Simulation summary

When a sheet of ZrPtSe2Te2 (-1.5% biaxial strain in its plane) is calculated with DFT-r2SCAN (remark: doubtful), the ionisation energy is 4.83 eV. When TlBiW2O6 (Pmm2) is calculated with TPSS (remark: doubtful: it includes the strain energy of another functional's geometry), the formation energy is -1.39 eV per atom. We ran PET-OMAD-S (machine-learned potential) on CuAu-ordered CuInTe2 (P-4m2) and found that its V/N is 29.8 Å^3/atom. Experimentally, CuInTe2 (I-42d) has a volume of 29.33 Å³/atom (diffraction). We ran DFT-PBE on Ru2GeSi (P2_1) and found that its average nearest-neighbor distance at the 13-coordinate Ru site is 2.756 angstrom.